First-principles data

Q: What does DFT (PBEsol) give for a neutral aluminum vacancy (next to 6 Al and 6 Cu) in eta2-CuAl (30-atom cell, Al-rich)?
A: The formation enthalpy is 1.2 eV.

Q: What does DFT (PBEsol) give for a (001) slab of SnIrSe (P2_1/c, no. 14) (8.9 Å film)?
A: The γ_surf is 1.1 J/m².

Q: What does r2SCAN meta-GGA give for Ga substituting for Sn in a sheet of Sn2HfF8 (1 in 8) (remark: doubtful)?
A: The valence band maximum below the vacuum level is 5.3 eV.

Q: What does optPBE-vdW give for neutral interstitial germanium in ordered Ge2.5Si1.5C3 (P1, no. 1) (28-atom cell, from the pure elements) (remark: doubtful: it includes the strain energy of another functional's geometry)?
A: The formation enthalpy is 5.0 eV.

Q: What does r2SCAN meta-GGA give for a neutral gallium-on-antimony antisite in GaIn2PSb2 (I-4m2, no. 119) (30-atom cell)?
A: The average outward displacement of the defect's nearest neighbors is -0.160 Å and the maximum host-atom displacement Δr_max is 0.264 Å.

Q: What does PET-OMAD-S (machine-learned potential) give for CaYIr2Ga (Imm2)?
A: The cell volume per atom is 20 A^3/atom.

Q: What does DFT-LDA give for a (010) slab of VMgO3 (Cmcm, no. 63) (15.2 Å film) (remark: doubtful: it includes the strain energy of another functional's geometry)?
A: The γ_surf is 0.9 J/m².

Q: What does DFT (PBEsol) give for Ru2NbZr (P4/mmm, no. 123)?
A: The D(E) averaged from about 0.4 eV below to about 0.4 eV above E_F is 0.966 states/eV per atom.

Task: estimate the DFT (PBEsol) result for titanium at the vanadium position in calcium metavanadate (C2/m, no. 12) (1 in 6).
Answer: substitution energy 0.8 eV

Task: estimate the r2SCAN+D4+SOC result for a freestanding sheet of Bi3Te4 (R-3m, no. 166) (2 layers) (remark: doubtful).
Answer: D(E) averaged from about 0.2 eV below to about 0.2 eV above E_F 0.367 states/eV per atom

Q: What does WC give for the (11-20) surface of ScZrN2 (R-3m) (6.4 Å film) (remark: doubtful: it includes the strain energy of another functional's geometry)?
A: The γ_surf is 3.1 J/m².

Task: estimate the HISS result for a (010) slab of ordered Sc0.5Ga0.25Al0.25N (C2/m, no. 12) (7.7 Å film).
Answer: valence band maximum below the vacuum level 4.7 eV

Task: estimate the DFT-LDA result for a neutral Hf interstitial in Hf3Fe2In (P4/mmm) (24-atom cell) (remark: doubtful).
Answer: total spin magnetic moment of the cell 0.006 μB and highest spin moment of any atom 0.003 μB

When Si3N4 (Fd-3m) is measured, the formation enthalpy is -776 kJ/mol (powder, oxide melt drop solution calorimetry).
Task: estimate the PET-OMAD-S+D3(BJ) (machine-learned potential) result for gamma-silicon nitride (Fd-3m, no. 227).
Answer: enthalpy of formation -1.3 eV atom⁻¹

Task: estimate the DFT (PBEsol) result for a neutral platinum vacancy in PtRhMo3W3 (P-4m2, no. 115) (32-atom cell).
Answer: D(E) averaged from about 0.4 eV below to about 0.4 eV above E_F 0.985 states/eV per atom

Task: estimate the DFT (PBEsol) result for the (010) surface of Cs2SrSn2Se4 (C2/m) (8.5 Å film) (remark: doubtful: the cells may differ in a second way, such as a distortion that only some of them made, so their differences needn't come from the stated change).
Answer: γ_surf 0.3 J/m²